DFT results

Crystal, Symmetry, System, measured, Theory, Mean atomic volume [A^3/atom]
GeTiCSn, Pmm2, -, -, PET-OMAD-S (machine-learned potential), 19.0
TiMoCo3Al3, R-3m, -, -, PBEsol, 12.8
CuNi2O4, Fd-3m, (001) in-plane biaxial strain of +1.6%, -, MACE-MPA-0 (machine-learned potential), 10.1
PbGe4Se3Te2, R3m, -, -, SevenNet-0 (machine-learned potential), 27.3
Sn3ZrSe6Te2, Pm, -, -, PBE+D3(BJ), 26.9
InY2AlN4, P3m1, "ordering with P3m1 symmetry, 20% of pairs unlike", -, PBEsol, 15.3
Mn6GaSn, P-6m2, -0.8% [0001] uniaxial strain, -, PBEsol, 12.3
InPNi2O6, R3, -, -, PBEsol, 9.6
TaNb3P4, Imm2, -, -, revPBE, 16.2
CsRbH2, P4/mmm, -, -, PET-OMat-S (machine-learned potential), 26.3
LaZr3Si4, Pm, (001) in-plane biaxial strain of -1.5%, -, PET-MAD-S 1.6 (machine-learned potential), 19.1
Si3GeN4SeO, P1, -, -, MACE-MPA-0 (machine-learned potential), 13.5
In2GaAlP4, Cm, (001) in-plane biaxial strain of -1%, -, CHGNet 0.3.0 (machine-learned potential), 23.0
Ba3ZrTi2O9, P4mm, at 5 GPa, -, PET-OMat-S (machine-learned potential), 13.5
rocksalt NaF, -, -, "volume 12.49 Å³/atom (341 K, diffraction)", PW91, 13.0
In2GaAlO6, R3, -, -, SevenNet-0+D3(BJ) (machine-learned potential), 11.1
NaAgBr2, P4/mmm, -, -, PET-MAD-S 1.6 (machine-learned potential), 25.1
trigonal LiNbO3, -, -, "volume 10.62 Å³/atom (300 K, diffraction)", SevenNet-l3i5+D3(BJ) (machine-learned potential), 10.8
BeZnSeTe, Pmm2, -, -, PET-MAD-S 1.6+D3(BJ) (machine-learned potential), 23.0
TaNbMo2P4, Imm2, (100) in-plane biaxial strain of -1.6%, -, PBE, 15.0
21R-SiC, -, (11-20) in-plane biaxial strain of +1.5%, unstrained SiC (P3m1): volume 10.33 Å³/atom (diffraction), LDA, 10.5
YNb, Cm, -, -, PBEsol, 23.5
BZrN2Cl, I-4m2, -, -, vdW-DF-cx, 13.7
perovskite LaInO3, -, -1.5% [010] uniaxial strain, "unstrained LaInO3 (Pnma): volume 13.97 Å³/atom (295 K, diffraction)", MACE-MPA-0 (machine-learned potential), 14.3
Janus SnSSe, P3m1, -, -, PBE+D3(BJ), 23.9
Cd4Zn2SSe5, P3m1, -1.5% biaxial strain in the (0001) plane, -, PBEsol, 25.2
CrReS6, P4/m, at 10 GPa, -, PBEsol, 17.6
BiI, F-43m, -, BiI (C2/m): volume 39.78 Å³/atom (diffraction), PBE+D3(BJ), 51.4
Ba3GeO4, Pm-3m, -, -, PBEsol, 19.4
GeSi4C5, I-4m2, -, -, GFN1-xTB (tight binding), 11.5
SiSn, P3m1, at 4 GPa, -, r2SCAN, 25.6
Zr2Si, I4/mcm, (001) in-plane biaxial strain of +1.5%, unstrained Zr2Si (I4/mcm): volume 19.39 Å³/atom (diffraction), PET-MAD-S 1.6 (machine-learned potential), 20.0